Calculated properties

NpNbO$_{6}$ in R$\bar{3}$, #148, element: O by harmonic phonons in HSE06 (as a correction to r²SCAN's) → HSE06 frequency of the softest zone-centre optic mode (negative when imaginary) 51 cm⁻¹, ω$_{max}$(Γ) (HSE06, no LO-TO splitting) 951 cm⁻¹, lowest phonon frequency at cell-doubling wavevectors (HSE06, negative if imaginary) -403 cm⁻¹, wavenumber of the largest imaginary mode at the HSE06 level (written as negative, 0 if absent) -403 cm⁻¹, highest HSE06 phonon frequency 951 cm⁻¹
ZnSn(BO3)2 in R-3, element: Sn by harmonic phonons in HSE06 (as a correction to r²SCAN's) → HSE06 frequency of the softest zone-centre optic mode (negative when imaginary) 163 cm⁻¹, ω$_{max}$(Γ) (HSE06, no LO-TO splitting) 1262 cm⁻¹, lowest phonon frequency at cell-doubling wavevectors (HSE06, negative if imaginary) 85 cm⁻¹, wavenumber of the largest imaginary mode at the HSE06 level (written as negative, 0 if absent) 0 cm⁻¹, highest HSE06 phonon frequency 1420 cm⁻¹, average phonon frequency (HSE06) 540 cm⁻¹
Ba$_{4}$SrFeSb$_{2}$O$_{12}$ in Fmm2, #42, element: Sr by harmonic phonons in HSE06 (with PBEsol+U's Born charges) → HSE06 frequency of the softest zone-centre optic mode (negative when imaginary) -26 cm⁻¹, ω$_{max}$(Γ) (HSE06, no LO-TO splitting) 763 cm⁻¹, lowest phonon frequency at cell-doubling wavevectors (HSE06, negative if imaginary) -68 cm⁻¹, wavenumber of the largest imaginary mode at the HSE06 level (written as negative, 0 if absent) -68 cm⁻¹, highest HSE06 phonon frequency 814 cm⁻¹
Na3NbO4 in I-43m, element: O by harmonic phonons in HSE06 (as a correction to r²SCAN's) → HSE06 frequency of the softest zone-centre optic mode (negative when imaginary) 95 cm⁻¹, ω$_{max}$(Γ) (HSE06, no LO-TO splitting) 807 cm⁻¹, lowest phonon frequency at cell-doubling wavevectors (HSE06, negative if imaginary) 63 cm⁻¹, wavenumber of the largest imaginary mode at the HSE06 level (written as negative, 0 if absent) 0 cm⁻¹, highest HSE06 phonon frequency 808 cm⁻¹, average phonon frequency (HSE06) 323 cm⁻¹
MgCd$_{4}$O$_{5}$ in C2/m, #12, element: Mg by harmonic phonons in HSE06 (as a correction to r²SCAN's) → HSE06 frequency of the softest zone-centre optic mode (negative when imaginary) 92 cm⁻¹, ω$_{max}$(Γ) (HSE06, no LO-TO splitting) 487 cm⁻¹, lowest phonon frequency at cell-doubling wavevectors (HSE06, negative if imaginary) 61 cm⁻¹, wavenumber of the largest imaginary mode at the HSE06 level (written as negative, 0 if absent) 0 cm⁻¹, highest HSE06 phonon frequency 537 cm⁻¹, average phonon frequency (HSE06) 249 cm⁻¹
LiAgAl$_{2}$Te$_{4}$ in Pc, #7 by harmonic phonons in HSE06 (as a correction to r²SCAN's) → HSE06 frequency of the softest zone-centre optic mode (negative when imaginary) 32 cm⁻¹, ω$_{max}$(Γ) (HSE06, no LO-TO splitting) 336 cm⁻¹, lowest phonon frequency at cell-doubling wavevectors (HSE06, negative if imaginary) 29 cm⁻¹, wavenumber of the largest imaginary mode at the HSE06 level (written as negative, 0 if absent) 0 cm⁻¹, highest HSE06 phonon frequency 348 cm⁻¹, average phonon frequency (HSE06) 167 cm⁻¹
Li$_{11}$O$_{6}$ in P6$_{3}$/mmc, #194, element: O by harmonic phonons in HSE06 (as a correction to r²SCAN's, with PBEsol's Born charges) → HSE06 frequency of the softest zone-centre optic mode (negative when imaginary) 16 cm⁻¹, ω$_{max}$(Γ) (HSE06, no LO-TO splitting) 727 cm⁻¹, lowest phonon frequency at cell-doubling wavevectors (HSE06, negative if imaginary) 12 cm⁻¹, wavenumber of the largest imaginary mode at the HSE06 level (written as negative, 0 if absent) 0 cm⁻¹, highest HSE06 phonon frequency 740 cm⁻¹, average phonon frequency (HSE06) 426 cm⁻¹
TeO2 in Pca21 by harmonic phonons in HSE06+D3 (as a correction to r²SCAN+rVV10's) → HSE06 frequency of the softest zone-centre optic mode (negative when imaginary) 68 cm⁻¹, ω$_{max}$(Γ) (HSE06, no LO-TO splitting) 792 cm⁻¹, lowest phonon frequency at cell-doubling wavevectors (HSE06, negative if imaginary) 19 cm⁻¹, wavenumber of the largest imaginary mode at the HSE06 level (written as negative, 0 if absent) 0 cm⁻¹, highest HSE06 phonon frequency 844 cm⁻¹, average phonon frequency (HSE06) 341 cm⁻¹; vs measured: TeO2 (P43212): highest zone-centre phonon = 786 cm⁻¹ (single crystal, 85 K, Raman scattering)
delafossite CuScO2 in R-3m, element: Cu by harmonic phonons in HSE06 (as a correction to r²SCAN's) → HSE06 frequency of the softest zone-centre optic mode (negative when imaginary) 140 cm⁻¹, ω$_{max}$(Γ) (HSE06, no LO-TO splitting) 701 cm⁻¹, lowest phonon frequency at cell-doubling wavevectors (HSE06, negative if imaginary) 53 cm⁻¹, wavenumber of the largest imaginary mode at the HSE06 level (written as negative, 0 if absent) 0 cm⁻¹, highest HSE06 phonon frequency 748 cm⁻¹, average phonon frequency (HSE06) 338 cm⁻¹